Computed values

1. Rb2NiPtF6 (space group P4/mmm): r2SCAN+U atomic volume 15.2 Å3/atom
2. Au2PbP2 (space group Cmcm): DFT-r2SCAN atomic volume 21.1 Å3/atom; vs experiment: volume 20.64 Å³/atom (diffraction)
3. CdV2O5 (space group Pmmn): r2SCAN+rVV10 atomic volume 12.1 Å3/atom
4. YCuMgTe3 (space group R3m): DFT-r2SCAN atomic volume 30.1 Å3/atom
5. NH4PBr4 (space group P-1): r2SCAN+D4 atomic volume 21.3 Å3/atom
6. Nb6O13 (space group C2/m): DFT-PBEsol atomic volume 13.4 Å3/atom
7. UPt2GaSi (space group P4/nmm): DFT-r2SCAN atomic volume 18.2 Å3/atom
8. Cs3Mo2Br9 (space group R3m): r2SCAN+U atomic volume 35.5 Å3/atom; vs experiment: Cs3Mo2Br9 (P63/mmc): volume 33.18 Å³/atom (diffraction)